Computed values

Calculations on MoVTe4 (P-6m2) (-0.75% biaxial strain in the (0001) plane) with rev-vdW-DF2 yield an a-axis length of 3.532 Å, a lattice constant c of 13.87 Å, a crystal density of 7.287 g/cm3, a mean nearest-neighbour distance of 2.712 Å, a minimum first-shell coordination distance d$_{min}$ of Te of 2.693 Å and a distance from tellurium to the furthest atom in its first coordination sphere of 2.730 Å.
Calculations on GeSi$_2$N$_4$ (Imma) with DFT-PBEsol yield an a-axis length of 5.584 Å, a lattice constant b of 5.604 Å, a lattice constant c of 7.915 Å, a crystal density of 4.956 g/cm3 and a mean nearest-neighbour distance of 1.827 Å.
Calculations on In2AsSb (P3m1) with DFT-PBE yield an a-axis length of 4.510 Å, a lattice constant c of 7.424 Å, a crystal density of 5.413 g/cm3 and a mean nearest-neighbour distance of 2.725 Å.
Calculations on Ni (Fm-3m) with DFT-PBEsol yield an a-axis length of 3.462 Å and a ⟨d$_{NN}$⟩ (Ni site, 12-fold coordination) of 2.448 Å. In experiments on Ni (Fm-3m), a = 3.524 Å (fcc).
Calculations on Mn$_{17}$La$_2$C$_2$ (C2/m) with DFT-PBE yield an a-axis length of 9.642 Å, a lattice constant b of 8.798 Å, a lattice constant c of 6.480 Å and a lattice angle β of the conventional cell of 98.30 deg.
Calculations on Al$_2$GaP$_3$ (C222) with DFT-PBEsol yield an a-axis length of 5.461 Å, a lattice constant b of 16.38 Å, a lattice constant c of 5.460 Å, a crystal density of 2.946 g/cm3 and a mean nearest-neighbour distance of 2.363 Å.
With PBE+U, we obtain for K2Mn3ZrF12 (R-3m) an a-axis length of 7.621 Å and a lattice constant c of 20.14 Å.
With DFT-PBEsol, we obtain for ordered Hf$_{0.2}$Zr$_{0.8}$N (I4/m) (-0.5% uniaxial strain along [001]) an a-axis length of 7.190 Å, a lattice constant c of 4.515 Å, a crystal density of 8.729 g/cm3, a mean nearest-neighbour distance of 2.247 Å, a minimum first-shell coordination distance d$_{min}$ of N of 2.237 Å and a distance from nitrogen to the furthest atom in its first coordination sphere of 2.300 Å.
With DFT (LDA), we obtain for SnRu$_2$PbO$_6$ (P4/mmm) (at 8 GPa) an a-axis length of 3.844 Å, a lattice constant c of 7.647 Å, a crystal density of 9.170 g/cm3 and a mean nearest-neighbour distance of 2.072 Å.
With DFT-PBEsol, we obtain for CrMoO6 (P4/mmm) (at 5 GPa) an a-axis length of 3.676 Å, a lattice constant c of 7.301 Å, a crystal density of 4.106 g/cm3, a mean nearest-neighbour distance of 1.814 Å and a ⟨d$_{NN}$⟩ (Cr site, 6-fold coordination) of 1.817 Å.
With PBE+U, we obtain for Ag4FeCo3O8 (R-3m) an a-axis length of 5.817 Å and a lattice constant c of 17.99 Å.
Calculations on CuAu-ordered GaP$_{0.5}$As$_{0.5}$ with DFT-PBEsol yield an a-axis length of 3.923 Å, a lattice constant c of 5.545 Å, a crystal density of 4.775 g/cm3 and a mean nearest-neighbour distance of 2.388 Å.
With DFT-PBE, we obtain for GaAlSbBi (P3m1) (-1.5% biaxial strain in the (0001) plane) an a-axis length of 4.394 Å, a lattice constant c of 7.401 Å, a crystal density of 5.737 g/cm3, a mean nearest-neighbour distance of 2.707 Å, a minimum first-shell coordination distance d$_{min}$ of Bi of 2.728 Å and a distance from bismuth to the furthest atom in its first coordination sphere of 2.780 Å.
With DFT-PBE, we obtain for wurtzite ZnO (P63mc) (at 10 GPa) an a-axis length of 3.216 Å, a lattice constant c of 5.185 Å, a crystal density of 5.819 g/cm3, a mean nearest-neighbour distance of 1.959 Å, a minimum first-shell coordination distance d$_{min}$ of Zn of 1.959 Å and a distance from zinc to the furthest atom in its first coordination sphere of 1.967 Å. As measured, ZnO (P63mc) at ambient pressure has a = 3.252, c = 5.203 Å and a density of 5.61 g/cm³ (theoretical density).
Calculations on WSTe (Pm) (+1% biaxial strain in the (001) plane) with rev-vdW-DF2 yield an a-axis length of 5.824 Å, a lattice constant b of 3.380 Å, a lattice constant c of 13.55 Å, a crystal density of 8.550 g/cm3, a mean nearest-neighbour distance of 2.528 Å and a minimum first-shell coordination distance d$_{min}$ of Te of 2.714 Å.
With DFT-PBE, we obtain for Zr3Nb3C2N4 (P4mm) (-1.5% biaxial strain in the (001) plane) an a-axis length of 3.150 Å, a lattice constant c of 13.73 Å, a crystal density of 7.708 g/cm3, a mean nearest-neighbour distance of 2.217 Å, a minimum first-shell coordination distance d$_{min}$ of Zr of 2.228 Å and a distance from zirconium to the furthest atom in its first coordination sphere of 2.369 Å.